| crystal | symmetry | system | measured | theory | atomic volume [Å³/atom] |
|---|---|---|---|---|---|
| CoInSb | F-43m | - | - | DFT (LDA) | 18.5 |
| trigonal AgZn2 | P-3m1, No. 164 | - | - | PET-OMat-S (machine-learned potential) | 16.1 |
| Ag4TiTe4 | I-42m | - | - | HISS+SOC | 29.8 |
| hexagonal Ta2Al | P6_3/mmc, No. 194 | - | - | DFT (r2SCAN) | 17.0 |
| monoclinic Ba2LaZrO6 | C2/m, No. 12 | at 8 gigapascals | - | hybrid DFT (HSE06) | 15.7 |
| rhombohedral Al7P2As4Sb | R3m, No. 160 | - | - | GFN1-xTB (tight binding) | 22.0 |
| hexagonal Mg2LaCdP3 | P6_3/mmc, No. 194 | - | - | r2SCAN+SOC | 24.0 |
| cubic Li2O | Fm-3m, No. 225 | uniaxial [001] strain of -1% | unstrained Li2O (Fm-3m): volume = 8.22 Å³/atom (diffraction) | PBEsol+D3(BJ) | 7.7 |
| vacancy-ordered double perovskite Rb2TiBr6 | - | - | - | MS1 | 34.5 |
| wurtzite-stannite MgCu2SiSe4 | - | uniaxial [010] strain of -1.2% | unstrained MgCu2SiSe4 (Pmn21): volume = 21.98 Å³/atom (293 K, diffraction) | DFT (PBEsol) | 21.5 |
| tetragonal Ni2CuAl | I4/mmm, No. 139 | biaxial ε∥ = +1%, (001) plane | - | DFT (PBEsol) | 11.2 |
| FrKCl2 | R-3m | - | - | PET-MAD-S 1.6 (machine-learned potential) | 38.3 |